Simulation summary

Task: estimate the GAM result for tetragonal PdNiSi (palladium nickel silicide) [P42/mmc, No. 131].
Answer: E_form -0.43 eV per atom

Q: What does rVV10 give for triclinic Al2Sn4O11 (aluminum tin oxide) [P-1, No. 2] (remark: doubtful)?
A: The harmonic mean of the directional hole effective masses is 4.576 m_e.

Task: estimate the r2SCAN+D3(BJ) result for rhombohedral ZnSiO3 [R3c, No. 161].
Answer: me* 0.35 m_e

Q: What does rVV10 give for gray Se (-0.75% biaxial strain in the (10-10) plane)?
A: The V/N is 26.6 Å3/atom.
Experimentally, unstrained Se (P3221) has a volume of 27.10 Å³/atom (diffraction).

Task: estimate the MACE-MPA-0 (machine-learned potential) result for antiperovskite Fe4N.
Answer: frequency of the highest optical mode at Γ in the computed cell 580.3 cm⁻¹

Q: What does DFT-HSE06 give for tetragonal LaCd2SnGe (lanthanum cadmium tin germanide) [I4mm, No. 107]?
A: The computed band-gap energy is 0.00 eV.

Task: estimate the DFT-PBEsol result for hexagonal Nb-Ru-Cu compound NbRuCu [P63/mmc, No. 194] (on the lattice of NbRuIr).
Answer: electronic density of states near the Fermi level (within about 0.2 eV) 0.854 states/eV per atom, ħω_p (directional average) 3.263 eV, in-plane Drude plasma frequency 3.153 eV, Drude plasma frequency for light polarized along c 3.470 eV, product of resistivity and electron mean free path, averaged over directions 14.79 10⁻¹⁶ Ω m² and bulk resistivity × MFP, basal plane 16.40 10⁻¹⁶ Ω m²

Q: What does DFT-r2SCAN give for monoclinic Mg5CdTe6 (magnesium cadmium telluride) [Pm, No. 6]?
A: The V/N is 34.0 Å3/atom.